Simulation summary

formula, space group, system, functional, result, experimental value
Cs-Hg compound CsHg2, Imma, -, r2SCAN+SOC, electronic DOS in a window of about ±0.2 eV centered on the Fermi energy 0.668 states/eV per atom, -
NaPbSeCl, R3m, -, DFT-PBEsol, total (electronic + ionic) dielectric constant 15.0, -
polar orthorhombic zirconia, -, -1% biaxial strain parallel to (010), PET-OMat-S (machine-learned potential), V/N 11.4 Å^3/atom, unstrained ZrO2 (Pca21): volume = 11.28 Å³/atom (diffraction)
ZnAl4Si (zinc aluminum silicide), I41/amd, -, SevenNet-0 (machine-learned potential), min. optical phonon freq. at Γ (imag. as negative) 79.86 1/cm, -